Compound	Space group	experimental value	Functional	Atomic volume [Å³ per atom]
Cr$_3$NaO$_6$	No. 15	-	PBE	11.9
LuIr2B2	I4/mmm	-	r2SCAN	13.1
SnGe8Si	Cm	-	r2SCAN	23.6
MgMnRh$_2$	No. 123	-	r2SCAN	14.3
half-Heusler IrMnSn	-	volume 19.69 Å³/atom (diffraction)	r2SCAN	19.2
AcCuH$_6$Sr	No. 156	-	r2SCANh	11.6
AcO$_6$Ra$_2$Sb	No. 225	-	r2SCAN	17.4
zinc chromate(VI)	No. 141	-	r2SCAN	11.2
IInS$_3$Ta	No. 4	-	r2SCAN+rVV10	27.4
Cs$_3$S$_3$Tb	No. 12	-	r2SCAN	41.1
B$_2$NaPt$_2$	No. 70	-	r2SCAN	14.9
CoCrCsF$_6$	No. 12	-	r2SCAN+U	15.5